First-principles data

| Compound | Space group | Case | Theory | Remark | Result | measured |
|---|---|---|---|---|---|---|
| Cd5ZnSSe5 | P3m1 | - | AM05 | - | calculated direct gap Eg,dir 0.708 eV | - |
| Ni2Ag2Sn3 | Amm2 | - | r2SCAN | - | E_form 0.18 eV/atom | - |
| PtSi | P63/mmc | - | LAK | - | mean atomic volume 16.1 Å^3/atom | PtSi (Pnma): volume 14.79 Å³/atom (diffraction) |
| YSc2Si4 | Immm | - | rev-vdW-DF2 | - | electronic DOS in a window of about ±0.2 eV centered on the Fermi energy 0.328 states/eV per atom | - |
| Cs2MgSi | Cmcm | - | PBEsol+D3(BJ) | doubtful: the gap is so narrow that the bands may be inverted | electron effective mass m* 0.14 m_0 | - |
| NbV2S2Se4 | P3m1 | NM calculation | r2SCAN+D3(BJ) | doubtful: it includes the strain energy of another functional's geometry | ΔE with respect to the FM-initialized state 208.6 meV per V atom | - |
| Mn2IrZn2PtAl2 | P-4m2 | - | PBEsol+DMFT | - | calculated bandgap energy 0.00 eV | - |
| As2SSe2 | C2/m | at 1 GPa | LDA+SOC | - | calculated direct gap Eg,dir 0.599 eV | - |
| Al7Sb5As2 | R3m | at p = 1.5 GPa | MACE-MPA-0 (machine-learned potential) | - | mean atomic volume 27.3 Å^3/atom | - |
| Pd2PtNi3 | R-3m | - | MACE-MPA-0 (machine-learned potential) | without LO-TO splitting | top zone-centre optical mode 252 cm-1 | - |
| NaGaSb | C2/m | - | PET-OMat-S (machine-learned potential) | - | lowest zone-centre optic mode frequency (negative when imaginary) 53.28 cm-1 | - |
| Zn5CdGeO8 | Immm | - | PBEsol+D3(BJ) | - | E_form -1.52 eV/atom | - |